Computed values

Q: What does PBE give for RuFe5Pt2 (space group Cmmm) (strained +2.25% in shear between [100] and [010])?
A: The theoretical bandgap is 0.0 eV.

Task: estimate the PBE0+D4 result for ordered Cd0.5Zn0.5Se0.5S0.5 (space group Pmm2) (biaxially strained by -2% in the (001) plane).
Answer: theoretical Eg (direct) 2.524 eV
Measurements on Cd0.5Zn0.5Se0.5S0.5 (wurtzite, P63mc) find a band gap of 2.43 eV (film, 300 K, optical transmission).